MoCr5AlGa [P-4m2], superlattice, 2/2 stacking / LAK / calculated Eg 0.00 eV
Hf2Sc4CuAu [Pmmm], superlattice, 1/1 stacking / hybrid DFT (HSE06) / calculated Eg 0.00 eV
LaScAl2O6 [P4/mmm], superlattice, 1/1 stacking / hybrid DFT (HSE06) / calculated Eg 3.42 eV
WMoAsPBr2 [P3m1], superlattice, 2/2 stacking / mTASK (remark: doubtful: the gap is so narrow that the bands may be crossed or inverted) / calculated Eg 0.11 eV
NaAgCd2In2S6 [Pm], superlattice, 1/1 stacking / DFT (r2SCAN) / calculated Eg 0.76 eV
NbSeS [P3m1], superlattice, 3/3 stacking / HSE12 / calculated Eg 0.00 eV
metacinnabar (HgS) / DFT (r2SCAN) / calculated Eg 0.00 eV [expt.: HgS (F-43m): optical gap 0.54 eV (film, absorption edge from transmission and reflection)]
GeBi2S2Te2 [Imm2] / mBJ / calculated Eg 0.00 eV